formula, space group, case, experiment, theory, remark, result
orthorhombic Na4ZnCdS4, "I222, No. 23", "(001) slab, thickness t = 10.9 Å", -, HSE06@PBE, -, ionization potential 5.57 eV
trigonal Si2SnC, "P31m, No. 157", -, -, r2SCAN, -, elastic constant C33 243.5 GPa; elastic constant C44 66.11 GPa; highest zone-centre vibration of the computed cell 836.1 cm⁻¹; Poisson's ratio (Hill average) 0.219; longitudinal speed of sound in a polycrystal 6.948 km/s; transverse speed of sound in a polycrystal 4.167 km/s
monoclinic BaS2, "C2/c, No. 15", "(010) slab, thickness t = 4.8 Å", "BaS2 (C2/c): band gap = 2.72 eV (nanostructure, diffuse reflectance)", HSE06@PBE, -, theoretical band gap 2.95 eV
Mn, Fm-3m, "(001) surface, 10.5 Å film", Mn (bcc): work function = 4.1 eV, PBE, doubtful, work function 4.68 eV
orthorhombic In, "Cmce, No. 64", -, -, SCAN, -, density of states within about 0.2 eV of the Fermi level 0.212 states/eV per atom; mean Fermi velocity 7.828 10⁵ m/s
cubic K2SiF6, Fm-3m, "Rb substituting for K, 1 in 8", "undoped K2SiF6 (Fm-3m): optical gap = 9.6 eV (powder, 7.3 K, exciton peak in synchrotron VUV luminescence excitation spectrum)", HSE06@PBE, -, theoretical widest gap near the Fermi level 9.861 eV; theoretical gap between filled and empty levels 9.861 eV
Li3In2CoO6, C2/m, -, -, PBE+U, -, highest zone-centre vibration of the computed cell 523.6 cm⁻¹; energy of mixing from LiCoO2 and LiInO2 in the R-3m structure 29.01 meV/atom
Nb2W3Mo2, C2/m, "(100) surface, 14.8 Å film", -, LDA, -, work function 4.12 eV
B1 LiH, -, -, "bulk modulus = 31.4 GPa (polycrystal, 298 K, 6Li isotope, adiabatic, ultrasound)", PET-OMAD-S (machine-learned potential), -, bulk modulus 38 GPa
tetragonal RhPb2, "I4/mcm, No. 140", -, "band gap = 0 eV (C16, a metal, no gap)", WC, -, theoretical band gap 0.00 eV
α-SnSe, "Pnma, No. 62", "2D slab, 2-layer-thick film", "SnSe (alpha phase monolayer, staggered black-phosphorus type, Pnma): band gap = 2.12 eV (monolayer, film, 4.2 K, scanning tunneling spectroscopy)", PBE0@PBE, -, theoretical band gap 1.85 eV
monoclinic Sn3S2Se3Te, "Cm, No. 8", -, -, LDA, doubtful: it includes the strain energy of another functional's geometry, formation energy -0.33 eV per atom
orthorhombic SnSi2Ge3, "Imm2, No. 44", -, -, PBE0@PBE, -, theoretical smallest direct gap 1.844 eV
monoclinic SrCaNi4As4, "C2/m, No. 12", "(010) slab, thickness t = 8.2 Å", -, WC, -, density of states within about 0.2 eV of the Fermi level 0.581 states/eV per atom
hexagonal BaSr2Cl6, "P-6, No. 174", -, -, PBEsol, -, transverse speed of sound in a polycrystal 2.172 km/s; elastic Debye temperature 245.3 K
orthorhombic K2AuBi, "Cmcm, No. 63", -, -, LDA, -, formation energy -0.42 eV per atom
tetragonal Sr2TiSnO6, "P4/mbm, No. 127", "(100) slab, thickness t = 8.5 Å", -, r2SCAN, -, electron affinity 3.65 eV
Bi2Sb2SeTe5, -, "neutral vacancy on the Te sublattice (site 3 of 5) in a sheet, supercell of 20 atoms", -, PBEsol, -, theoretical gap between filled and empty levels 0.000 eV
trigonal Al6As5P, "P31m, No. 157", "(10-10) slab, thickness t = 18.1 Å", -, r²SCAN+D3(BJ)-ATM, -, ionization potential 5.63 eV
trigonal ordered Ga0.5Al0.5P, "P3m1, No. 156", "(11-20) slab, thickness t = 3.9 Å", -, PBE, -, ionization potential 5.87 eV
monoclinic ordered Ge0.5Si0.5O2, "P2_1, No. 4", "(001) slab, thickness t = 21.1 Å", -, HSE06@PBE, -, ionization potential 9.41 eV
TiRuGe, -, "film, in (001) orientation,, around 12 Å in thickness, indices relative to the ordered structure's axes", -, LDA, -, density of states within about 0.2 eV of the Fermi level 0.471 states/eV per atom
trirutile Ta2VO6, -, "neutral antisite Ta on the vanadium sublattice, supercell of 36 atoms", -, PBE, -, mean outward shift of the defect site's first shell of neighbours -0.052 Å; largest shift of a host atom 0.079 Å
rhombohedral NaLiNb2O6, "R3, No. 146", -, -, rSCAN, doubtful: it includes the strain energy of another functional's geometry, energy of mixing from LiNbO3 and NaNbO3 in the R3c structure 16.05 meV/atom
YHg, Pm-3m, -, volume = 24.96 Å³/atom (diffraction), r2SCAN, -, volume 25.5 Å³ per atom
cubic ordered Si0.125Ge0.875, "P-43m, No. 215", -, -, WC, -, theoretical band gap 0.22 eV
trigonal ordered Mg0.5Cd0.5S, "P3m1, No. 156", "(11-20) slab, thickness t = 4.1 Å", -, PBE0@PBE, -, theoretical smallest direct gap 4.643 eV
AgCuGa2O4, P-6m2, "neutral Ga vacancy, 32-atom cell", -, r2SCAN, -, theoretical widest gap near the Fermi level 0.825 eV; theoretical gap between filled and empty levels 0.000 eV
cubic AgI, "Fm-3m, No. 225", -, AgI (P63mc): band gap = 2.8 eV, GFN1-xTB (tight binding), -, theoretical widest gap near the Fermi level 1.700 eV; theoretical gap between filled and empty levels 1.700 eV
orthorhombic TiSiO4, "Cmmm, No. 65", "(100) slab, thickness t = 15.7 Å", -, BLYP, doubtful: it includes the strain energy of another functional's geometry, surface energy 0.55 J/m²
trigonal GaB2Al3N6, "P31m, No. 157", -, -, PET-MAD-S 1.6 (machine-learned potential), -, longitudinal speed of sound in a polycrystal 10.64 km/s; transverse speed of sound in a polycrystal 6.157 km/s; elastic Debye temperature 981.9 K
Ag2In3, P-3m1, -, -, PBEsol, -, volume 22.3 Å³ per atom